First-principles data

According to rigid-ion Morse (force field), MgZn3O4 (P3m1) ((11-20) biaxial strain, ε = -2.4%) has an average volume per atom of 11.5 Å^3/atom.

At the LDA level, InAlAsBi (R3m) shows a softest optical mode frequency at q = 0 (negative if unstable) of 38.61 cm⁻¹.

According to MACE-MPA-0 (machine-learned potential), CuInSiO4 (I2_12_12_1) (remark: doubtful: it relaxed to a cell whose proportions differ from the given one's by over 8%) has a softest optical mode frequency at q = 0 (negative if unstable) of -72.69 cm⁻¹.

According to PBE, Ga3AlN3P (P3m1) has a N(E) within ~0.2 eV of E_F of 0.060 states/eV per atom.

At the PBEsol level, anatase TiO2 (I41/amd) (+2% uniaxial strain along [110]) shows an average transverse strain of -0.840 %.

According to PBE, YSc2In2N5 (R3m) ((0001) biaxial strain, ε = -1.5%) has a theoretical band-gap energy of 1.10 eV.

According to MACE-MPA-0 (machine-learned potential), thortveitite-type Mg2P2O7 has an average volume per atom of 11.0 Å^3/atom. In the lab, Mg2P2O7 (C2/m) shows a volume of 10.69 Å³/atom (diffraction).

At the PW91 level, CdAg2Ge (Fm-3m) shows a N(E) within ~0.2 eV of E_F of 0.341 states/eV per atom and an average Fermi velocity of 9.636 10⁵ m/s.

At the rev-vdW-DF2 level, CsRb5Au2Ge8 (Pmm2) ((001) biaxial strain, ε_∥ = -2.4%, ε_⊥ = 0) shows a theoretical band-gap energy of 0.75 eV.

According to LDA, GaAlAsSb (Pmm2) has an average volume per atom of 25.1 Å^3/atom.

According to PBE, a sheet of Hf3TiS8 (+2% biaxial strain in its plane) has an ionisation energy of 6.31 eV.

At the PET-OMat-S (machine-learned potential) level, ScRu2 (P63/mmc) (+2.25% biaxial strain in the (10-10) plane) shows an E_strained − E_unstrained of 10.36 meV atom⁻¹ and a ⟨σ_∥⟩ (tension positive) of 4.352 GPa.

At the PBE level, BaSrTi2O6 (P4/mmm) (ε_[001] = +1%, uniaxial) shows a theoretical smallest valence-to-conduction band gap at the same k-point of 2.012 eV. When BaSrTi2O6 (alloy, Pm-3m) is measured, the smallest direct gap is 3.96 eV (film, optical transmittance).

At the PBEsol level, Fe6Ga2C (P4/mmm) ((100) biaxial strain, ε = -2.4%) shows a N(E) within ~0.2 eV of E_F of 0.789 states/eV per atom, a spin polarization near E_F of -54.71 %, a largest atomic spin magnetic moment of 2.168 μB and a ⟨σ_∥⟩ (tension positive) of -10.76 GPa.

According to PBE, GeTiO4 (I4_1md) has a theoretical band-gap energy of 1.35 eV.

At the PBEsol level, PtCo2Ni (P4/mmm) shows a net magnetic moment μ of 1.21 Bohr magnetons per atom.